Crystal & Symmetry & System & Method & Volume [Å³/atom] & experiment \\
\hline
Co$_9$Ga$_6$NdTm$_2$ & P6/mmm & - & GGA-PBE & 14.9 & - \\
monoclinic WO$_{3}$ & P2$_{1}$/c, no. 14 & (001)-plane biaxial strain: +0.8% & GGA-PBEsol & 13.9 & unstrained WO3 (P21/c): volume = 13.24 Å³/atom (diffraction) \\
33R-SiC & - & - & GFN1-xTB (tight binding) & 11.3 & SiC (P3m1): volume = 10.34 Å³/atom (diffraction) \\
MnTe & Cmc21 & -0.75% uniaxial strain along [010] & GGA-PBEsol & 29.0 & unstrained MnTe (P63/mmc): volume = 25.20 Å³/atom (diffraction) \\
FeTaSe$_{2}$Te$_{2}$ & P$\bar{6}$m2, no. 187 & - & rVV10 & 23.7 & - \\
Cs$_{2}$SnPbCl$_{3}$Br$_{3}$ & Pm, no. 6 & under 3 GPa pressure & PBE+D3(BJ) & 32.4 & - \\
ZrTi$_{2}$PdSi$_{4}$ & Pm, no. 6 & (010)-plane biaxial strain: +1% & GGA-PBEsol & 15.4 & - \\
SrAl$_{2}$SnO$_{6}$ & I$\bar{4}$2m, no. 121 & under 4 GPa pressure & PET-MAD-S 1.6 (machine-learned potential) & 10.1 & - \\
Ag$_{2}$ClBr & R$\bar{3}$m, no. 166 & - & GGA-PBE & 23.4 & - \\
LaAlO$_{3}$ & I4/mcm, no. 140 & - & GGA-PBEsol & 10.8 & LaAlO3 (Pm-3m): volume = 11.11 Å³/atom (diffraction) \\
rock-salt HfB & Fm$\bar{3}$m, no. 225 & - & MACE-MPA-0 (machine-learned potential) & 14.3 & - \\
CdZnS$_{2}$ & P3m1, no. 156 & (0001)-plane biaxial strain: +1% & DFT-LDA & 21.3 & - \\
Co$_{2}$NiCu & Pmm2, no. 25 & (001)-plane biaxial strain: -2.4% & r²SCAN & 10.6 & - \\
Si$_{6}$C & R3m, no. 160 & - & Tersoff (force field) & 16.9 & - \\
Co3Ni3GeSi2 & Pm & - & GGA-PBEsol & 11.2 & - \\
D022 TaAl$_{3}$ & - & - & GGA-PBEsol & 15.6 & volume = 15.75 Å³/atom (293 K, diffraction) \\
Ba$_{3}$NiTa$_{2}$O$_{9}$ & P$\bar{3}$m1, no. 164 & - & r²SCAN & 13.6 & volume = 13.53 Å³/atom (diffraction) \\
Pb2SnTiO6 & P4mm & - & LDA+U & 12.9 & - \\
SiGe$_{5}$N$_{8}$ & I$\bar{4}$, no. 82 & - & GGA-PBE & 11.3 & - \\
HfSSe & C2/m, no. 12 & - & r²SCAN+rVV10 & 23.8 & - \\
Ge$_{3}$Si & P$\bar{3}$m1, no. 164 & +1.6% uniaxial strain parallel to [0001] & r²SCAN & 22.4 & - \\
PtBi$_{2}$ & P31m, no. 157 & - & GGA-PBEsol & 25.5 & PtBi2 (Pa-3): volume = 25.09 Å³/atom (diffraction) \\
AgMnNbO4 & P4122 & - & PBE+U & 13.6 & - \\
Ta$_{3}$NbC$_{4}$ & I4/mmm, no. 139 & -0.75% uniaxial strain parallel to [100] & GGA-PBEsol & 10.9 & - \\